BaAu3 (space group R-3m) was studied in r²SCAN, where its formation enthalpy equals -0.6 eV atom⁻¹.
Within r²SCAN, SrRuZnH6 (space group R3m, #160) is found to have a volume of 11 A^3/atom.
Within GGA-PBEsol, Cs2AcLaSeS3 (space group Pm, #6) (remark: without LO-TO splitting) is found to have a top zone-centre optical mode of 232 cm⁻¹.
ordered Hf0.5Ti0.5C (space group Pmmn, #59) was studied in PET-OMAD-S (machine-learned potential) (remark: without LO-TO splitting), where its top zone-centre optical mode equals 684 cm⁻¹.
Mg2AuN (space group R-3m) was studied in GGA-PBEsol, where its bulk elastic modulus equals 95 GPa.
Within SCAN+rVV10, TiCo4Pt (space group F-43m) (remark: doubtful) is found to have a D(E) averaged from about 0.2 eV below to about 0.2 eV above E_F of 1.091 states/eV per atom, a spin polarisation of the electronic states near the Fermi level of -56.28 % and a highest spin moment of any atom of 1.803 μB.
Within LAK, PtAuAl4 (space group P4/mmm, #123) (remark: doubtful: the cell and its end members may not have kept one structure) is found to have an AuAl2–PtAl2 mixing energy (Fm-3m endmembers as reference) of -0.671 meV atom⁻¹.
BI3 (space group P6_3/m, #176) (under 8 GPa pressure) was studied in r2SCAN+D3(BJ), where its calculated direct band gap equals 2.075 eV.
Within r2SCAN+D3(BJ), As (space group P-3m1, #164) is found to have an a-axis length of 3.583 Å, a c of 4.485 Å, a calculated density of 4.990 g cm⁻³, an avg. NN distance r_NN of 2.477 Å and an average distance from As to its 3 nearest neighbors of 2.477 Å. When As (P-3m1) is measured, a = 3.61 Å (film, 1 layer, low-energy electron diffraction). When As (α, R-3m) is measured, the density is 5.727 g/cm³ (293 K).
ordered In0.5Ga0.5P0.5As0.5 (space group P3m1, #156) (+1.6% equibiaxial strain in (10-10)) was studied in r2SCANh, where its calculated direct band gap equals 0.726 eV.
ordered Cd0.625Hg0.375S (space group P3m1, #156) was studied in Stillinger-Weber (force field) (remark: without LO-TO splitting), where its top zone-centre optical mode equals 378 cm⁻¹.
Within HSE, Na4HF3 (space group Pm-3m, #221) is found to have a calculated direct band gap of 6.944 eV.
CsZnTlF4 (space group I4mm, #107) was studied in HSE, where its calculated direct band gap equals 5.738 eV, its harmonic average of the effective mass of holes over crystal directions equals 1.533 m_0, its VRH shear modulus G equals 9.57 GPa, its aggregate Young's modulus Y (VRH) equals 25.69 GPa, its C11 equals 56.18 GPa and its C12 equals 22.87 GPa.
HfZr3O (space group Pm-3m, #221) was studied in GGA-PBEsol, where its bulk elastic modulus equals 141 GPa.
Within MACE-MPA-0 (machine-learned potential), In2Al4P3Sb3 (space group P3m1) is found to have a frequency of the lowest Γ-point optical mode (negative values denote imaginary frequencies) of 26.28 cm⁻¹.
GaAl2B2As5 (space group R3m, #160) was studied in r²SCAN, where its frequency of the lowest Γ-point optical mode (negative values denote imaginary frequencies) equals 55.32 cm⁻¹.
In7P6Sb (space group R3m) (+1.5% shear strain between [1-100] and [11-20]) was studied in PBE0+SOC, where its calculated energy band gap equals 0.4 eV.
Ba2PbSnSe3S (space group Pm, #6) was studied in GGA-PBEsol, where its m_e* equals 0.24 m_0.
Within PET-OMat-S (machine-learned potential), LuScB2O6 (space group R-3, #148) (uniaxial strain ∥ [0001]: +1%, transverse dimensions constant) (remark: without LO-TO splitting) is found to have a top zone-centre optical mode of 1194 cm⁻¹.
SeOF2 (space group Pca2_1, #29) was studied in r2SCAN+D4, where its calculated energy band gap equals 4.6 eV.
LaPd2Au4 (space group I4/mmm, #139) was studied in GGA-PBEsol, where its frequency of the lowest Γ-point optical mode (negative values denote imaginary frequencies) equals 50.86 cm⁻¹, its phonon resistivity ρ_ph perpendicular to c at T = 300 K equals 10.35 μΩ cm, its phonon contribution to the c-axis resistivity at 300 K equals 27.11 μΩ cm, its electron-phonon coupling constant λ equals 0.217 and its electron MFP at 300 K equals 13.43 nm.
HfGe (space group Cmcm, #63) was studied in GGA-PBEsol, where its volume equals 18 A^3/atom.
Within LDA, Ta7Ir (space group Pm-3, #200) is found to have a volume of 17 A^3/atom.
NbW (space group Pm-3m, #221) was studied in PET-OMat-S (machine-learned potential), where its formation enthalpy equals 0.0 eV atom⁻¹.